Calculated properties

SrCrF6 in R-3m was studied in DFT-r2SCAN, where its volume equals 12.5 Å³/atom. Experimentally, it has a volume of 12.52 Å³/atom (diffraction).
Cu8Al in I4/mmm, no. 139 was studied in rMS-RPBEl, where its formation energy equals -0.10 eV/atom.
Cd8Se3Te5 in P3m1 was studied in WC (remark: doubtful: it includes the strain energy of another functional's geometry), where its formation energy equals -0.32 eV/atom.
Within vdW-DF2, Sc6FeAl2 in P-62m, no. 189 is found to have a density of states within about 0.2 eV of the Fermi level of 1.311 states/eV per atom.
Within PET-MAD-S 1.6 (machine-learned potential), Nb6CuP2 in P-62m is found to have a lowest optical phonon at the zone centre (negative if imaginary) of -57.95 cm⁻¹.
CrAsSe in Pca21 (spins up-up-down-down) was studied in M06-SX, where its magnetic moment equals 0.00 μB/atom.
Within DFT-HSE06, YUO4 in I41/amd (remark: doubtful) is found to have a calculated band gap of 1.44 eV.
Within AM05, Nb3W5 in Im-3m, no. 229 ((001) in-plane biaxial strain of -3.6%) is found to have a calculated band gap of 0.00 eV.
Ga2AlAs2Bi in P3m1 (on the lattice of Ga2AlAs2Sb) was studied in WC, where its calculated band gap equals 0.00 eV.
Within HSEsol, Hf3Pt2NiAl3 in P-62m, no. 189 (uniaxially strained by +2.4% along [0001]) is found to have a calculated band gap of 0.00 eV.
VNi in Pmma, no. 51 was studied in SevenNet-0 (machine-learned potential), where its volume equals 11.9 Å³/atom.
HfPdAg in I4mm was studied in DFT-r2SCAN, where its lattice constant a equals 3.466 Å, its lattice constant c equals 8.740 Å, its density equals 12.43 g/cm³, its mean distance to the nearest neighbour equals 2.806 Å, its shortest distance from Pd to its first shell of neighbours equals 2.789 Å and its longest distance from Pd to its first shell of neighbours equals 3.039 Å.
Ti2Ni3Rh3 in R-3m, no. 166 was studied in DFT-PBEsol, where its volume equals 12.6 Å³/atom.
CsGeTaS5 in P-1 (+3.6% biaxial strain in the (001) plane) was studied in DFT-PBEsol (remark: doubtful), where its hole mass (harmonic mean over directions) equals 1.947 m_e.
VFeCoAg in Pmmm was studied in PET-OMat-S (machine-learned potential), where its lowest optical phonon at the zone centre (negative if imaginary) equals 74.81 cm⁻¹.
Pd5Cu in Cmmm, no. 65 ((001) in-plane biaxial strain of +0.75%) was studied in DFT-r2SCAN, where its lattice constant a equals 3.895 Å, its lattice constant b equals 11.72 Å, its lattice constant c equals 3.812 Å, its density equals 11.37 g/cm³, its mean distance to the nearest neighbour equals 2.702 Å and its shortest distance from Cu to its first shell of neighbours equals 2.708 Å.
PdP2F12 in P-1, no. 2 was studied in DFT-HSE06, where its calculated smallest direct gap equals 3.169 eV.
Si2H12B2N2 in P21/c was studied in DFT-HSE06 (remark: doubtful), where its hole mass (harmonic mean over directions) equals 2.341 m_e.
Within HSE06@PBE, PbCdS2 in P3m1, no. 156 (cell parameters taken from PbCdSe2) (remark: doubtful: a control may not isolate what it is meant to, or may not be quite as described) is found to have a calculated smallest direct gap of 2.372 eV.
Within MACE-MPA-0 (machine-learned potential), Nb2C in P-3m1, no. 164 ((10-10) in-plane biaxial strain of +0.75%) is found to have a volume of 14.2 Å³/atom.
Within PET-OMat-S (machine-learned potential), Ti2CrIr2NiIn2 in P-4m2 is found to have an elastic constant C44 of 80.81 GPa, a Poisson's ratio (Hill average) of 0.368, a longitudinal speed of sound in a polycrystal of 4.022 km/s, a transverse speed of sound in a polycrystal of 1.837 km/s and an elastic Debye temperature of 246.6 K.
MgCd2Se3 in P3m1, no. 156 (cell parameters taken from MgCd2S3) was studied in HSE06@PBE, where its calculated band gap equals 2.25 eV.
Within MACE-MPA-0 (machine-learned potential), V7Cr in I4/mmm, no. 139 is found to have a bulk modulus of 208 GPa.
NaAuSe2 in C2/m was studied in optPBE-vdW, where its density of states within about 0.2 eV of the Fermi level equals 0.141 states/eV per atom.
Sr2PdH4 in I4/mmm, no. 139 was studied in DFT-r2SCAN, where its density equals 4.522 g/cm³, its mean distance to the nearest neighbour equals 2.092 Å, its lattice constant a equals 3.817 Å, its lattice constant c equals 14.40 Å and its mean distance from the Sr site to its 8 nearest neighbours equals 2.576 Å.
B4N2PSb in Cm was studied in r2SCAN+rVV10, where its volume equals 11.4 Å³/atom.
Within DFT-PBEsol, CdHgS2 in Pna21 (-1.5% biaxial strain in the (001) plane) (remark: doubtful: the gap is so narrow that the bands may be inverted) is found to have an electron effective mass of 0.04 m_e.
Within DFT-r2SCAN, Ba2Mg6PbSi2 in Cm, no. 8 is found to have a density of states within about 0.4 eV of the Fermi level of 0.352 states/eV per atom.
Al2CF2 in R-3m, no. 166 was studied in SevenNet-l3i5+D3(BJ) (machine-learned potential) (remark: doubtful: it relaxed to a cell whose proportions differ from the given one's by over 8%), where its elastic constant C11 equals 370.2 GPa, its elastic constant C12 equals 145.1 GPa, its elastic constant C13 equals 72.39 GPa, its elastic constant C33 equals 168.2 GPa and its elastic constant C44 equals -20.65 GPa.
TiSn2S5Se in Cm was studied in r2SCAN+D3(BJ), where its calculated smallest direct gap equals 0.873 eV.
Within OFR2, CuGeSiP3 in Cm, no. 8 is found to have a density of states within about 0.4 eV of the Fermi level of 0.196 states/eV per atom.
C16Co2F24S8 in P-1, no. 2 was studied in rVV10, where its volume equals 14.0 Å³/atom.